DFT results

formula & symmetry & case & method & remark & result & observed \\
\hline
TiMo$_{2}$Ge$_{6}$ & No. 21 & As$_{Ge}$ (next to 5 Ge, 2 Mo and 3 Ti), site fraction 1/24 & optB86b-vdW & doubtful: it includes the strain energy of another functional's geometry & substitutional energy 0.19 eV & - \\
Pt$_{7}$PdGe$_{3}$Si$_{5}$ & No. 6 & neutral V$_{Pt}$ (next to 4 Ge, 4 Pt and 2 Si), 32 atoms per supercell & DFT-r2SCAN & - & density of states within about 0.4 eV of the Fermi energy 0.242 states/eV per atom & - \\
Ba$_{5}$Sr$_{2}$ & - & (11$\bar{2}$0)-oriented film, approx. thickness: 10 Å, orientation: {110} (parent cubic basis) & vdW-DF3-opt2 & - & density of states within about 0.2 eV of the Fermi energy 1.295 states/eV per atom & - \\
Pt$_{2}$AgZn$_{2}$ & No. 127 & - & r²SCAN+SOC & - & density of states within about 0.2 eV of the Fermi energy 0.258 states/eV per atom & - \\
Ta$_{4}$AlGe & No. 97 & (100) surface, slab thickness = 12.5 Å & rev-vdW-DF2 & - & density of states within about 0.2 eV of the Fermi energy 0.728 states/eV per atom & - \\
In$_{2}$AlNAs$_{2}$ & No. 119 & (100) surface, slab thickness = 5.9 Å & DFT-PBEsol & - & ionization potential (IP) 4.63 eV & - \\
ε-InSe & P-6m2 & Cr substituting for Se (site 1 of 2), 1 in 16 & DFT-r2SCAN & - & total magnetization of the cell 4 Bohr magnetons; maximum atom-resolved spin moment 4.094 Bohr magnetons & - \\
In$_{2}$SSe$_{2}$ & - & Te$_{Se}$ (site 1 of 2) in a sheet, site fraction 1/8 & DFT (LDA) & - & electron affinity (EA) 4.93 eV & - \\
HfNbIn & No. 107 & (110) surface, slab thickness = 17.5 Å & DFT-r2SCAN & - & work function φ 4.49 eV & - \\
DyAl$_{2}$Si$_{2}$ & No. 164 & - & DFT-r2SCAN & not the ground state & cell volume per atom 20.3 Å³ per atom & volume = 19.93 Å³/atom (diffraction) \\
CoGe$_{2}$ & No. 140 & - & DFT-HSE06 & doubtful: it includes the strain energy of another functional's geometry & enthalpy of formation 0.11 eV atom⁻¹ & - \\
Sc$_{2}$CoSiGe & No. 12 & - & DFT-PBEsol & - & cell volume per atom 16.0 Å³ per atom & - \\
ZnIn$_{6}$SiN$_{8}$ & No. 111 & Al$_{Si}$, site fraction 1/4 & r²SCAN+rVV10 & doubtful & total magnetization of the cell 1 Bohr magnetons & - \\
InBPAs & No. 25 & neutral V$_{In}$, 32 atoms per supercell, pure elements as reference & DFT-PBEsol & - & defect formation enthalpy ΔH$_{f}$ -0.27 eV & - \\
LaYAuZn & No. 99 & - & DFT-PBEsol & - & density of states within about 0.2 eV of the Fermi energy 0.868 states/eV per atom; mean magnitude of the group velocity on the Fermi surface 3.079 10⁵ m/s; shear modulus (VRH average) 28.57 GPa; E$_{VRH}$ 75.51 GPa; elastic stiffness c11 98.34 GPa; elastic stiffness c12 59.51 GPa & - \\
ordered ZnS$_{0.625}$Se$_{0.125}$Te$_{0.25}$ & No. 156 & neutral V$_{S}$ (site 5 of 5), 64 atoms per supercell, pure elements as reference & r²SCAN+D4 & - & defect formation enthalpy ΔH$_{f}$ 4.19 eV & - \\
hexagonal K$_{3}$Bi & No. 194 & - & DFT-r2SCAN & - & cell volume per atom 45.2 Å³ per atom & volume = 45.17 Å³/atom (diffraction) \\
Bi$_{2}$AsS$_{2}$ & No. 12 & (010) surface, slab thickness = 4.0 Å & DFT (LDA) & - & ionization potential (IP) 5.08 eV & - \\
MgSnAt4 & C2/m & - & rVV10 & - & electron effective mass m* 0.25 m_0 & - \\
CdSbO$_{2}$Cl & No. 11 & (110) surface, slab thickness = 9.9 Å & r²SCAN+rVV10 & - & ionization potential (IP) 6.54 eV & - \\
Hf$_{2}$TaSSe$_{5}$ & No. 8 & - & rVV10 & - & K$_{0}$ 39 GPa & - \\
CdSiN$_{2}$ & No. 122 & Sb$_{Si}$, site fraction 1/8 & DFT-r2SCAN & - & substitutional energy 5.82 eV & - \\
Ti$_{2}$CrCN$_{2}$ & No. 71 & (010) surface, slab thickness = 8.3 Å & DFT-HSE06 & doubtful: it includes the strain energy of another functional's geometry & specific surface energy 1.52 J/m2 & - \\
Ce$_{2}$Ru$_{2}$Al & - & (010)-oriented film, thickness of about 10 Å, with substitution of the outermost Ce by La & DFT-HSE06 & - & work function φ 2.47 eV & - \\